First-principles data

PET-MAD-S 1.6 (machine-learned potential) run on Al finished: shear modulus (Hill average) = 31.25 GPa, Young's modulus (Hill average) = 83.36 GPa, elastic constant C11 = 115.2 GPa, elastic constant C12 = 67.52 GPa, elastic constant C44 = 37.45 GPa, Poisson's ratio (Hill average) = 0.334 [experiment: shear modulus 27 GPa (fcc), Young's modulus 70 GPa (bulk), C11 108 GPa (fcc, single crystal, 298 K), C12 62 GPa (fcc, single crystal, 298 K), C44 28.5 GPa (cubic, single crystal, 298 K), Poisson's ratio 0.34 (pure, soft)]
PET-OMat-S+D3(BJ) (machine-learned potential) run on ordered W0.25Mo0.75S2 [Imm2], +1.5% uniaxial strain along [100], other dimensions held finished: energy relative to the unstrained cell = 2.622 meV/atom, uniaxial stress, positive in tension = 3.120 GPa
GGA-PBEsol run on ZnSe, +1% biaxial strain in the (001) plane (remark: doubtful) finished: mean electronic relative permittivity = 7.457, long-wavelength refractive index (mean over directions) = 2.731 [experiment: unstrained ZnSe (F-43m): refractive index 2.4 (at 2500 nm); unstrained ZnSe (zincblende, F-43m): electronic permittivity 6.2 (300 K)]
optB88-vdW run on ordered Cd0.5Hg0.5Se [P3m1], -2.4% uniaxial strain along [1-100] (remark: without LO-TO splitting) finished: highest zone-center phonon = 173 cm-1
LDA (VWN) run on MgLa2O4 [I4/mmm] finished: computed smallest direct gap = 2.470 eV
CHGNet 0.3.0 (machine-learned potential) run on TaVO4 [Cmmm] finished: volume = 11.5 Å³/atom
GGA-PBEsol run on LiNbO3-type MnTiO3 finished: magnetic moment = 0.00 μB/atom
r2SCAN+D3(BJ) run on PI3 [R-3], -1% uniaxial strain along [1-100] finished: volume = 39.4 Å³/atom
GGA-PBEsol run on ordered Na0.5Li0.5NbO3 [R3] finished: lowest optical phonon at the zone centre (negative if imaginary) = 125.8 cm⁻¹, mean electronic relative permittivity = 5.366, long-wavelength refractive index (mean over directions) = 2.317, birefringence (extraordinary less ordinary index) = -0.058
HSE run on ordered ZnSe0.5Te0.5 [P-4m2] finished: computed smallest direct gap = 1.581 eV [experiment: ZnSe0.5Te0.5 (alloy, F-43m): band gap 2.3 eV]
GGA-PBE run on SrBaZr2O6 [I-42m] finished: volume = 14.6 Å³/atom
GGA-PBEsol run on B2 TiRu [Pm-3m] finished: volume = 14.1 Å³/atom [experiment: volume 14.47 Å³/atom (diffraction)]
TPSS run on FeNiB2 [Amm2], -1.5% biaxial strain in the (001) plane finished: magnetic moment = 0.31 μB/atom
GGA-PBE run on FeAg3 [Pm-3m], on the lattice of AlAg3 finished: magnetic moment = 0.74 μB/atom
HSE06@PBE run on Ta2O5 [Pmmn], at 12 GPa finished: computed smallest direct gap = 4.596 eV [experiment: Ta2O5 (Amm2) at ambient pressure: band gap 4.0 eV (powder, diffuse reflectance)]
GGA-PBEsol run on NiAs-type NiTe [P6_3/mmc] finished: lattice constant a = 3.973 Å, lattice constant c = 5.174 Å, density = 8.748 g/cm³, mean distance to the nearest neighbour = 2.610 Å, shortest distance from Ni to its first shell of neighbours = 2.587 Å, longest distance from Ni to its first shell of neighbours = 2.633 Å [experiment: a = 3.96, c = 5.37 Å (NiAs type (B8)), density 8.08 g/cm³ (NiAs type, powder, pycnometry)]
GGA-PBEsol run on delafossite CuAlO2 [R-3m] finished: electron effective mass = 0.68 m_e
GFN1-xTB (tight binding) run on PbGeSi4N8 [F-43m] finished: volume = 10.1 Å³/atom
HSE06+D3(BJ)-ATM run on KAlF4 [I-4m2] finished: computed band gap = 8.61 eV
MACE-MPA-0 (machine-learned potential) run on InGeSbTe4 [I-4m2], at 8 GPa finished: volume = 27.3 Å³/atom
GFN1-xTB (tight binding) run on BAl5P6 [Cm] (remark: without LO-TO splitting) finished: highest zone-center phonon = 519 cm-1
GGA-PBE run on Co2NiSi6 [P-3m1] finished: lattice constant a = 3.800 Å, lattice constant c = 9.370 Å, density = 4.891 g/cm³, mean distance to the nearest neighbour = 2.310 Å, shortest distance from Si to its first shell of neighbours = 2.291 Å, longest distance from Si to its first shell of neighbours = 2.693 Å
B3LYP+D3(BJ)-ATM run on La4Y2O9 [R3], -0.5% biaxial strain in the (0001) plane finished: computed band gap = 5.94 eV
rigid-ion Morse (force field) run on ordered Mg0.5Zn0.5O [Pmn2_1], -0.8% uniaxial strain along [001] (remark: without LO-TO splitting) finished: highest zone-center phonon = 692 cm-1